compound; space group; system; theory; result; experimental value
tetragonal Cu2SrO2; I4_1/amd, tetragonal; nitrogen-for-oxygen substitution (N_O), 12.5% N; r²SCAN; "lattice constant a 5.472 Å; lattice constant c 9.865 Å; mean distance from the doped site to its 2 nearest neighbours 1.798 Å; change in volume per atom 0.792 %"; -
TiNiSb; F-43m; Sn substituting for Sb, 1 in 8; r²SCAN; "lattice constant a 5.909 Å; mean distance from the doped site to its 4 nearest neighbours 2.584 Å; change in volume per atom -0.084 %"; -
orthorhombic HfSrO3; Cmcm, orthorhombic; sodium-for-strontium substitution (Na_Sr) (8-fold site), 1 in 8; r²SCAN; "lattice constant a 8.129 Å; lattice constant b 8.218 Å; lattice constant c 8.188 Å; mean distance from the doped site to its 8 nearest neighbours 2.813 Å; change in volume per atom -0.047 %"; -
body-centered cubic Nb; -; -; r²SCAN; lattice constant a 3.303 Å; a = 3.3 Å (293 K, X-ray diffraction)
monoclinic InScS3; Cc, monoclinic; chlorine-for-sulfur substitution (Cl_S) (next to 2 In and 1 Sc), 1 in 18; r2SCAN+D3(BJ); "lattice constant a 3.855 Å; lattice constant b 18.88 Å; lattice constant c 6.402 Å; mean distance from the doped site to its 3 nearest neighbours 2.651 Å; change in volume per atom 0.211 %"; -
ScLa4Mg3; -; film with its surfaces parallel to the (110) planes, about 11 Å thick; GGA-PBEsol; "lattice constant a 5.477 Å; lattice constant b 15.87 Å; mean distance to the nearest neighbour 3.261 Å; height between the outermost atoms 8.482 Å"; -
Cr3N2; -; film with its surfaces parallel to the (0001) planes, about 7 Å thick; GGA-PBEsol; "lattice constant a 4.654 Å; mean distance to the nearest neighbour 1.849 Å; height between the outermost atoms 6.506 Å"; -
DyIr2Si2; I4/mmm; -; GGA-PBEsol; "lattice constant a 4.041 Å; lattice constant c 9.895 Å; density 12.40 g/cm³; mean distance to the nearest neighbour 2.530 Å; shortest distance between two atoms 2.387 Å"; a = 4.029, c = 9.856 Å